Formula; Symmetry; Case; Method; V/N [A^3/atom]; experimental value
Cr2F8LiNa; Immm; (100) plane strained biaxially by +0.8%; PBEsol; 12; -
WMoN2; P63/mmc; -; r2SCAN; 10; -
Ti4TaNb2Al9; Pmmm; +2% biaxial strain in the (010) plane; LDA; 16; -
InGaAsSb; Pmm2; +1.2% biaxial strain in the (100) plane; PBE+D3; 30; -
Co5Ge6IrZr; Cmm2; -; PET-OMat-S (machine-learned potential); 14; -
Ni2GeSi; P21/m; +1% biaxial strain in the (001) plane; SevenNet-0 (machine-learned potential); 13; -
O4RuV; P21/c; (001) plane strained biaxially by -2%; PET-OMAD-S (machine-learned potential); 9; -
GeSiO4; P21; +1.6% uniaxial strain along [001]; PET-MAD-S 1.6 (machine-learned potential); 15; -
2H-barium manganite; P63/mmc; -; MACE-MPA-0+D3(BJ) (machine-learned potential); 14; volume = 13.54 Å³/atom (diffraction)
InSb; Immm; -; revTPSS; 27; InSb (F-43m): volume = 34.12 Å³/atom (diffraction)
HfO4Sn; P4/mmm; -; CHGNet 0.3.0 (machine-learned potential); 11; -
Bi2GeSe2Te2; R3m; -; rVV10; 31; -